Computed values

Within PET-OMAD-S (machine-learned potential), K$_{2}$PbSnBr$_{6}$ [P4/mmm] (at a pressure of 0.5 GPa) is found to have an atomic volume of 38.0 Å³ per atom.
Within DFT (PBE), delta-TaN [Fm-3m] is found to have an atomic volume of 10.8 Å³ per atom. As measured, TaN (P6/mmm) has a volume of 11.28 Å³/atom (diffraction).
Within PET-OMat-S (machine-learned potential), rock-salt SnSe [Fm-3m] (+1.2% biaxial strain in the (110) plane) is found to have an atomic volume of 28.2 Å³ per atom. Experimentally, unstrained SnSe (Fm-3m) has a volume of 27.27 Å³/atom (diffraction).
GaSbTe3 [R3m] was studied in vdW-DF-C09, where its atomic volume equals 29.1 Å³ per atom.
Within PBE+D3(BJ), Pb$_{2}$Zn$_{3}$P$_{2}$O$_{2}$ [I4/mmm] (-2.4% uniaxial strain parallel to [100]) is found to have an atomic volume of 16.3 Å³ per atom.
Pd2BiAs [P-6m2] was studied in PET-OMAD-S (machine-learned potential), where its atomic volume equals 19.6 Å³ per atom.
Within PET-MAD-S 1.6 (machine-learned potential), Al2GaInSb4 [P3m1, No. 156] (-3% biaxial strain in the (0001) plane) is found to have an atomic volume of 29.3 Å³ per atom.
Within rSCAN, NaLaTi$_{2}$O$_{6}$ [Amm2] (remark: doubtful) is found to have an atomic volume of 11.7 Å³ per atom.
Within r2SCAN meta-GGA, beta-tridymite SiO$_{2}$ [P6$_{3}$/mmc] (biaxially strained by -1.6% in the (10$\bar{1}$0) plane) is found to have an atomic volume of 16.6 Å³ per atom. Measurements on unstrained SiO2 (P63/mmc) find a volume of 15.23 Å³/atom (diffraction).
B$_{2}$NP [R3m] (biaxially strained by -2% in the (0001) plane) was studied in DFT (PBE), where its atomic volume equals 8.6 Å³ per atom.
PbSi3C2Ge2 [P3m1] was studied in GFN1-xTB (tight binding), where its atomic volume equals 17.3 Å³ per atom.
B2 RuAl (+2.4% uniaxial strain parallel to [110]) was studied in DFT (PBEsol), where its atomic volume equals 13.5 Å³ per atom. In experiments on unstrained RuAl (Pm-3m), the volume is 13.39 Å³/atom (diffraction).